How well do first-principles methods describe ThSi2-type USi2?

Lattice constant a: calculated: DFT-PBE 3.901 Å; PBE+D3 3.857 Å; DFT-PBEsol 3.849 Å; B3LYP 3.99 Å; PBE0 3.927 Å; rev-vdW-DF2 3.89 Å; vdW-DF2 4.055 Å; DFT-r2SCAN 3.865 Å; r2SCAN+D3 3.921 Å; optB86b-vdW 3.89 Å; vdW-DF-cx 3.876 Å; DFT (LDA) 3.837 Å; DFT-HSE06 3.933 Å; r2SCAN+D4 3.931 Å | lab: 3.98 Å (X-ray diffraction); 3.922 Å (diffraction)
Volume: calculated: r2SCAN0 19.17 Å³/atom; PBE0 18.89 Å³/atom; DFT-r2SCAN 18.7 Å³/atom; revPBE+D3 17.05 Å³/atom; r2SCAN+SOC 17.62 Å³/atom; DFT (LDA) 17.1 Å³/atom; revPBE 18.36 Å³/atom; MACE-MPA-0 (a learned potential that was trained on PBE), at its own relaxed structure and not DFT's 17.93 Å³/atom; DFT-PBEsol 17.26 Å³/atom; TM 17.11 Å³/atom; PET-OMat-S (machine-learned potential) 17.88 Å³/atom; SCAN 17.65 Å³/atom; AM05 17.12 Å³/atom; DFT-PBE 18.06 Å³/atom | lab: 18.14 Å³/atom (diffraction)
Lattice constant c: calculated: optB88-vdW 14.27 Å; revTPSS 14.06 Å; DFT-HSE06 14.66 Å; r2SCANh 14.59 Å; DFT-PBEsol 13.98 Å; SCAN 13.99 Å; revPBE+D3 13.94 Å; DFT-r2SCAN 14.08 Å; r2SCAN0 14.67 Å; PBE0 14.7 Å; AM05 13.94 Å; B3LYP 15.05 Å; DFT-PBE 14.19 Å; DFT (LDA) 13.94 Å | lab: 14.154 Å
Density: calculated: DFT-PBE 9.02 g/cm³; DFT-r2SCAN 8.71 g/cm³; DFT-PBEsol 9.435 g/cm³ | lab: 8.98 g/cm³ (α (θ), tetragonal)
Formation energy: calculated: MACE-MPA-0 (a learned potential that was trained on PBE), at its own relaxed structure and not DFT's -0.311 eV/atom; vdW-DF2 -0.21 eV/atom; r2SCAN+rVV10, corrected for spin-orbit coupling -0.419 eV/atom; B3LYP -0.452 eV/atom; PET-OMATPES (a learned potential that was trained on r2SCAN), at its own relaxed structure and not DFT's -0.383 eV/atom; OFR2 -0.303 eV/atom; vdW-DF-cx -0.318 eV/atom; DFT-PBE -0.34 eV/atom; PBE0 -0.626 eV/atom; DFT (LDA) -0.265 eV/atom; r2SCAN+D4 -0.425 eV/atom; revPBE+D3 -0.406 eV/atom; r2SCAN+D3 -0.417 eV/atom; MACE-MPA-0 (machine-learned potential) -0.311 eV/atom | lab: -128.1 kJ/mol, or -0.4425 eV/atom (formation enthalpy, tellurium reaction calorimetry); -131 kJ/mol, or -0.451 eV/atom (formation enthalpy, direct-reaction calorimetry); -129.7 kJ/mol, or -0.4481 eV/atom (formation enthalpy, tetragonal, 298 K)